Computed values

crystal	symmetry	system	method	remark	result	observed
BaNbIr<sub>6</sub>Si<sub>4</sub>	No. 191	-	MACE-MPA-0 (machine-learned potential)	-	lowest optical phonon at the zone centre (negative if imaginary) -97.69 cm⁻¹	-
InGa2P3	R3	-	GGA-PBE	-	lattice constant a 6.909 Å; lattice constant c 19.72 Å; density 4.243 g/cm³; mean distance to the nearest neighbour 2.414 Å	-
chalcopyrite AgGaSe2	I-42d	-1.6% uniaxial strain along [100]	GGA-PBEsol	-	volume 24 Å³/atom	unstrained AgGaSe2 (I-42d): volume = 24.26 Å³/atom (diffraction)
V<sub>4</sub>Co<sub>4</sub>N	No. 44	-3% uniaxial strain along [010], other dimensions held	PET-OMat-S (machine-learned potential)	-	energy relative to the unstrained cell 9.478 meV/atom; uniaxial stress, positive in tension -9.559 GPa	-
monoclinic InGaAl2N4	Cm, #8	+2.4% [010] uniaxial strain	GGA-PBEsol	-	longest distance from Ga to its first shell of neighbours 2.013 Å; mean transverse strain -0.639 %	-
Cd<sub>5</sub>S<sub>4</sub>Te	No. 160	-1.5% uniaxial strain along [0001]	Stillinger-Weber (force field)	-	volume 26 Å³/atom	-
MgTiO3	P4mm	-	revPBE	doubtful	mean electron effective mass 1.07 m_e	-
MnFe<sub>3</sub>B<sub>4</sub>	No. 6	-	MACE-MPA-0 (machine-learned potential)	without LO-TO splitting	highest zone-center phonon frequency 693 cm-1	-